Calculated properties

monoclinic Na₅In₂Ga₃O₁₀ in C2/m by r2SCAN+rVV10 => energy of formation -2.0 eV per atom
monoclinic W₂Tc₂O₁₃ in C2 by r2SCAN+U+rVV10 => net moment 0.0 μB per atom
tetragonal RhZnAl₂ in I4/mmm by r2SCAN => energy of formation -0.5 eV per atom
monoclinic Ta₂₉AsN₅₀ in Cm, (130) surface plane by r2SCAN => surface energy 1.5 J/m²
kesterite Cu₂CdGeS₄ by HSE06 => calculated band gap 1.7 eV [expt.: Cu2CdGeS4 (Pmn21): band gap 2.04 eV (powder, external quantum efficiency edge)]
monoclinic Be₂GaAlSbAsTe₂ in P2₁ by r2SCAN+rVV10 => energy of formation -0.4 eV per atom
tetragonal Rb₂Cd₂AsI₃ in P4̄m2 by HSE06 => calculated band gap 1.9 eV
orthorhombic Sn₂SeS in Pmc2₁, (010) surface plane by r2SCAN+rVV10 => surface energy 0.4 J/m²
ilmenite KSbO₃ by HSE06 => calculated band gap 4.4 eV
hexagonal NaBeN in P6₃/mmc, (112̄1) surface plane by r2SCAN => surface energy 0.8 J/m²
orthorhombic CoPd in Cmcm by r2SCAN => elongation of the equilibrium shape 1.05, flatness of the equilibrium shape 1.02, share of the equilibrium shape on its main form of face 32 %, mean surface energy of the equilibrium shape 1.78 J/m², formation energy of a 5 nm particle 0.215 eV per atom, sphericity of the equilibrium shape 0.95
Li2HfAl in F-43m by r2SCAN => volume 17 Å³ per atom
tetragonal Mn₅Al₄Bi in P4/nmm by r2SCAN => energy of formation -0.2 eV per atom
CuNb2O6 in Immm by r2SCAN+U => net moment 0.0 μB per atom
trigonal Mg₃HfSn₄I₁₈ in P3, (101̄1) surface plane by r2SCAN => surface energy 0.1 J/m²
monoclinic CuZnGeO₄ in P2₁/c by HSE06 (remark: the magnetic order is undecided) => largest atomic moment 0.76 μB, magnetisation 0.00 T, lead of parallel spins over the best other order 0.0 meV per magnetic atom